C10H7BrN2 (P21/c): theory against experiment

Volume. Calculations give 10.58 Å³/atom with r²SCAN+rVV10. Measurements give 11.02 Å³/atom (120 K, diffraction).